As measured, unstrained GeO2 (P42/mnm) has a volume of 9.26 Å³/atom (diffraction). DFT (LDA) gives rutile germanium dioxide (space group P4$_2$/mnm) (+2% (110) biaxial strain) a volume per atom of 9.7 Å³ per atom.
rVV10 predicts that monoclinic PtSnSeS$_2$ (space group C2/m) has a volume per atom of 25.4 Å³ per atom.